DFT results

## VInK2F6 [P-1]
r²SCAN+U results
net magnetization: 0.2 μB/atom

## Zr4IrPt [P4/mcc]
r²SCAN results
real dielectric function ε_1(633 nm): -5.3
dielectric loss factor ε″ at 633 nm wavelength: 22

## AlPb2TlF8 [P-1]
r²SCAN results
hole effective mass m_h* at 12° to the [01−1] axis: 3.2 m_0
hole effective mass m_h* at 18° to the [111] axis: 4.5 m_0
m* of holes at 8° from the a-axis: 14 m_0

## FeCu3K2F12 [P1]
r²SCAN+U results
net magnetization: 0.2 μB/atom

## LaCa5Sr4 [P4/mmm]
r²SCAN results
E_form: 0.0 eV atom⁻¹

## TlPd5Se [P4/mmm]
r²SCAN results
interband ε_2 at 3 eV: 10
interband ε_2 at 5 eV: 5.6

## Cu2Pd5Si [Pbam]
r²SCAN results
interband ε_2 at 0.5 eV: 75
interband ε_2 at 0.75 eV: 62
interband ε_2 at 1 eV: 46
interband ε_2 at 1.25 eV: 36
interband ε_2 at 1.5 eV: 26
interband ε_2 at 2 eV: 17

## Ga2AgRbBr8 [P-3]
r²SCAN+rVV10 results
E_form: -1.1 eV atom⁻¹

## LiCs2PS4 [Fddd]
r²SCAN+rVV10 results
average QTAIM atomic volume of Cs: 39.3 Å^3
average QTAIM atomic volume of Li: 3.4 Å^3
average QTAIM atomic volume of P: 10.2 Å^3
average QTAIM atomic volume of S: 35.3 Å^3

## VW2B2 [P4/mbm]
r²SCAN results
rigidity modulus: 228 GPa
Young modulus: 558 GPa
ν: 0.22
crystal density: 13.5 g cm⁻³
bulk modulus under hydrostatic loading: 334 GPa
universal anisotropic index: 0.05

## MgCuAg2F6 [P21/c]
r²SCAN results
first-order pressure coefficient of the electronic gap: -7.1 meV/GPa
calculated slope of E_g versus the natural logarithm of volume: 0.67 eV
calculated dE_g^dir/d ln V: 0.69 eV
volume scaling exponent of the magnetic moment: -0.01
bulk modulus under hydrostatic loading: 93.6 GPa

## beryllium oxide [P63/m]
r²SCAN results
rigidity modulus: 106 GPa
Young modulus: 267 GPa
ν: 0.25
crystal density: 2.57 g cm⁻³
bulk modulus under hydrostatic loading: 180 GPa
universal anisotropic index: 0.07
observed: BeO (P63mc): Young's modulus 345 GPa, Poisson's ratio 0.201 (isotropic average of measured elastic constants); BeO (bromellite, P63mc): shear modulus 162 GPa (isotropic average); BeO (hexagonal, P63mc): bulk modulus 224.4 GPa (from single-crystal elastic constants); BeO (α, P63mc): density 3.01 g/cm³

## Nb2GaTe4 [C2/m]
r²SCAN+rVV10 results
intraband plasma frequency: 2.32 eV
RMS Fermi velocity: 3.88 ×10⁵ m/s
product of resistivity and mean free path: 38.2 ×10⁻¹⁶ Ω m²
min. plasma freq.: 1.58 eV
max. plasma freq.: 3.24 eV
ρ_0λ along the best axis: 21.0 ×10⁻¹⁶ Ω m²

## Ca4YS5 [I4/mmm]
r²SCAN results
Y-site V_zz: -2.63 ×10²¹ V/m²
yttrium electric field gradient (EFG) asymmetry parameter: 0.00

## PaZn2Br8 [C2/m]
r²SCAN+rVV10 results
spin splitting between the valence band edges: 2.15 eV
CBM offset between the two spin channels: 0.47 eV

## MoGdO4Cl [C2/m]
r²SCAN results
m_h* (∥ c): 0.61 m_0